First-principles data

FeCuAsI (P4/nmm)
functional: r2SCAN+rVV10
maximum on-site magnetic moment: 2.88 μB
magnetic polarization J: 0.00 T
magnitude of the spin polarization at the Fermi level: 0.00 %
min(E_non-FM) − EFM: -271 meV per magnetic atom

monoclinic Ni2Pd6Sb (C2/m, #12)
functional: r²SCAN
remark: the magnetic order is undecided
maximum on-site magnetic moment: 1.01 μB
magnetic polarization J: 0.00 T
magnitude of the spin polarization at the Fermi level: 0.00 %
min(E_non-FM) − EFM: -3.6 meV per magnetic atom

orthorhombic As8Co4Fe4Li7 (Pmm2, #25)
functional: r²SCAN
maximum on-site magnetic moment: 2.76 μB
magnetic polarization J: 0.00 T
magnitude of the spin polarization at the Fermi level: 0.00 %

tetragonal SiV4 (P42/m, #84)
functional: r²SCAN
remark: the magnetic order is undecided
maximum on-site magnetic moment: 0.08 μB
magnetic polarization J: 0.05 T
magnitude of the spin polarization at the Fermi level: 3 %
min(E_non-FM) − EFM: 0.0 meV per magnetic atom

hexagonal HfMn4Nb (P63mc, #186)
functional: GGA-PBEsol
remark: the magnetic order is undecided
maximum on-site magnetic moment: 0.56 μB
magnetic polarization J: 0.20 T
magnitude of the spin polarization at the Fermi level: 5 %
min(E_non-FM) − EFM: 0.0 meV per magnetic atom

orthorhombic Ca3MnN3 (Cmcm, #63)
functional: r²SCAN
maximum on-site magnetic moment: 1.56 μB
magnetic polarization J: 0.00 T
min(E_non-FM) − EFM: -33 meV per magnetic atom

L21 Co2FeGe
functional: r²SCAN
maximum on-site magnetic moment: 3.12 μB
magnetic polarization J: 1.51 T
magnitude of the spin polarization at the Fermi level: 100 %
expt.: saturation moment per atom = 1.525 μB (polycrystal, magnetometry)

orthorhombic Au5Ru3 (Cmmm, #65)
functional: r²SCAN
maximum on-site magnetic moment: 1.68 μB
magnetic polarization J: 0.00 T
magnitude of the spin polarization at the Fermi level: 0.00 %
min(E_non-FM) − EFM: -35 meV per magnetic atom